DFT results

Crystal; Space group; System; Method; Volume [Å³ per atom]; experimental value
Ni2Ge; P63/mmc; -; DFT-PBE; 12.0; -
Cs4NBr; P-43m; -; PET-OMat-S (machine-learned potential); 72.1; -
Mg4Eu2SmAl7; Immm; -; PBE+U; 22.9; -
antifluorite lithium telluride; -; -; DFT-PBE; 23.1; volume 22.93 Å³/atom (diffraction)
ordered Ge0.5Si0.5O2; Cmmm, #65; -; PET-OMAD-S (machine-learned potential); 8.6; -
Hf3S4Se2; P3m1, #156; -; PBE+D3(BJ); 22.4; -
Ru5NbAl4; P4/m, #83; -; DFT-PBEsol; 13.7; -
AlInO3; P6_3/mmc, #194; -; DFT-PBE; 11.3; -
PdSeS; P2_1/c, #14; +1% uniaxial strain along [001]; rev-vdW-DF2; 20.2; -
NbZrSi4; Amm2, #38; -; DFT-PBEsol; 15.5; -
indium niobate (InNbO4); Pban, #50; -; DFT-PBE; 11.8; InNbO4 (P2/c): volume 11.96 Å³/atom (diffraction)
Re3B; Cmcm; -2.4% uniaxial strain along [100]; PET-OMat-S (machine-learned potential); 12.5; unstrained Re3B (Cmcm): volume 12.21 Å³/atom (diffraction)
CoNi3Cu8; Pm-3m; -; DFT-PBE; 13.9; -
ordered Ge0.25Si0.75; P3m1, #156; -; DFT-r2SCAN; 20.8; -
NaCl-type tin arsenide; -; -; PW91; 24.4; -
Hf2SrPbO6; Amm2, #38; -; DFT (LDA); 13.6; -